DFT results

## Cu4NH (P-43m)
PBEsol results
calculated E_gap: 0.00 eV

## FeCo2Ni (C2/m), +1.5% [010] uniaxial strain
LDA results
electronic density of states near the Fermi level (within about 0.2 eV): 1.117 states/eV per atom
average band velocity magnitude at EF: 2.544 10⁵ m/s
spin polarization P close to the Fermi level: -69.31 %
highest spin magnetic moment among all atomic sites: 2.614 μ_B

## Ta2Nb3C5 (Immm), +1.5% uniaxial strain along [100], other dimensions held
r2SCAN results
electronic density of states near the Fermi level (within about 0.2 eV): 0.341 states/eV per atom
strain energy: 4.655 meV atom⁻¹
uniaxial tensile stress (negative in compression): 8.890 GPa

## AuNi3 (Pm-3m)
WC results
magnetization M: 0.41 μB/atom
expt.: Ni0.75Au0.25 (alloy, Fm-3m): saturation moment per atom 0.32 μB (quenched solid solution, from saturation magnetisation extrapolated to 0 K)

## AuInSeTe (P3m1), under 4 GPa
PBE+D3 results
average volume per atom: 28.7 A^3/atom

## Hf4W2BN (P-3m1)
revPBE results
calculated E_gap: 0.00 eV

## WC-type vanadium nitride (P-6m2)
r2SCAN results
lowest ω_opt(Γ) (< 0 if imaginary): 556.9 cm⁻¹

## MoReS2Te2 (Imm2), biaxially strained by +2% in the (001) plane
PBEsol results
lattice parameter a: 7.090 Å
b: 7.376 Å
c: 9.895 Å
theoretical density: 7.720 g/cm3
average nearest-neighbour interatomic distance: 2.487 Å
distance from molybdenum to the closest atom in its first coordination shell: 2.342 Å

## NaVO2 (C2/m), biaxially strained by -1% in the (001) plane
SevenNet-0 (machine-learned potential) results
strain energy: 1.603 meV atom⁻¹
mean in-plane stress σ∥ (positive = tensile): -2.363 GPa

## AlBNSb (Cm)
optB88-vdW results
formation energy per atom: -0.19 eV per atom

## ScPd3 (Pm-3m), constrained to the LaPd3 lattice
PBEsol+SOC results
electronic density of states near the Fermi level (within about 0.2 eV): 0.645 states/eV per atom
average band velocity magnitude at EF: 3.639 10⁵ m/s

## thortveitite-type In2Ge2O7 (C2/m), at 3 GPa
revPBE results
average volume per atom: 13.6 A^3/atom
expt.: In2Ge2O7 (C2/m) at ambient pressure: volume 12.73 Å³/atom (300 K, diffraction)

## PbCl2-type stannous chloride
LDA results
remark: doubtful: it includes the strain energy of another functional's geometry
formation energy per atom: -1.18 eV per atom
expt.: formation enthalpy -325.1 kJ/mol (298 K, tabulated standard enthalpy of formation)

## W4MoCAs4 (P3m1), biaxially strained by -2.25% in the (11-20) plane
PBE results
average volume per atom: 14.7 A^3/atom

## LaAl2ScO6 (P3m1)
WC results
average volume per atom: 11.2 A^3/atom

## PtNi3 (R-3m)
EAM (force field) results
average volume per atom: 11.8 A^3/atom

## ordered Zr0.5Ti0.5Si2 (Amm2), -3.6% biaxial strain in (100), no Poisson relaxation
LDA results
average nearest-neighbour interatomic distance: 2.474 Å
distance from silicon to the closest atom in its first coordination shell: 2.372 Å
longest Si–X distance (X = first-shell neighbor): 2.992 Å

## ordered SrHf0.5Ti0.5O3 (Amm2), biaxially strained by -1.5% in the (100) plane
MACE-MPA-0 (machine-learned potential) results
average volume per atom: 13.2 A^3/atom

## ordered In0.25Ga0.25Al0.5N (P3m1)
r2SCAN results
calculated lowest direct bandgap: 1.416 eV

## ordered Mg0.25Zn0.75O (Cm), +4.5% biaxial strain in (001), no Poisson relaxation
PBE results
average nearest-neighbour interatomic distance: 2.048 Å
distance from oxygen to the closest atom in its first coordination shell: 2.035 Å
longest O–X distance (X = first-shell neighbor): 2.082 Å

## Hf2ZrMoN4 (P3m1), +2.4% uniaxial strain along [11-20]
PBEsol results
average volume per atom: 11.5 A^3/atom

## TaInSe2 (P-6m2)
PW91 results
average volume per atom: 25.0 A^3/atom

## CaMgCl4 (C2/m), +1% [010] uniaxial strain
PBE+D3 results
strain energy: 0.341 meV atom⁻¹
uniaxial tensile stress (negative in compression): 0.440 GPa

## Mo4S5Se3 (Pm), Pm order with 25% unlike pairs
GFN1-xTB (tight binding) results
remark: doubtful: it relaxed to a cell whose proportions differ from the given one's by over 8%
calculated E_gap: 0.92 eV

## Mg2CuCd (Fm-3m), constrained to the Mg2AuCd lattice
LDA results
electronic density of states near the Fermi level (within about 0.2 eV): 0.291 states/eV per atom
average band velocity magnitude at EF: 12.12 10⁵ m/s

## ZnSnO2 (P4mm)
rev-vdW-DF2 results
average volume per atom: 17.3 A^3/atom

## Mo2Mn4Fe11C5 (C2/m)
PBE results
average volume per atom: 10.1 A^3/atom

## ScInGa2O6 (R3)
WC results
formation energy per atom: -2.23 eV per atom

## InGaBP3 (Cm)
PBE results
electron effective mass: 0.37 m_e

## WReS4, atomically thin sheet, uniaxially strained in-plane by +1%, normal to a shortest lattice vector
LDA results
calculated E_gap: 0.00 eV

## ordered In0.75Ga0.25P0.5As0.5 (Cm), biaxially strained by -0.8% in the (010) plane
HSE06 results
calculated lowest direct bandgap: 0.803 eV

## NiAgIn4 (I422)
RPBE results
remark: doubtful: it includes the strain energy of another functional's geometry
formation energy per atom: -0.01 eV per atom